Ni7Co2Fe3 [Pmmm, No. 47]
functional: PBE
V/N: 11 Å³ per atom

InNaCs2Cl6 [Fm-3m, No. 225]
functional: PET-OMat-S+D3(BJ) (machine-learned potential)
V/N: 30 Å³ per atom

rock-salt TiN [Fm-3m]
functional: SCAN
V/N: 9 Å³ per atom
measured: volume 9.49 Å³/atom (diffraction)

Ag2As2S3Te3 [Cm, No. 8]
functional: PBEsol
V/N: 25 Å³ per atom